{"compound": "Sr2HfPbO6", "space_group": "I4/m", "method": "r²SCAN", "electron effective mass [m_e]": 0.41}
{"compound": "ordered Ba0.5Sr0.5TiO3", "space_group": "I4mm", "system": "+5.4% shear strain between [100] and [001]", "method": "r2SCANh", "remark": "doubtful: the cells may differ in a second way, such as a distortion that only some of them made, so their differences needn't come from the stated change", "calculated minimum direct band gap [eV]": 3.222, "measured": "Ba0.5Sr0.5TiO3 (alloy, Pm-3m): smallest direct gap 3.96 eV (film, optical transmittance)"}
{"compound": "CdSnS2", "space_group": "P-6m2", "method": "rev-vdW-DF2", "atomic volume [Å³/atom]": 30.5}
{"compound": "AgSbPCl", "space_group": "Amm2", "method": "r2SCAN+rVV10", "remark": "doubtful: it includes the strain energy of another functional's geometry", "heat of formation [eV atom⁻¹]": -0.20}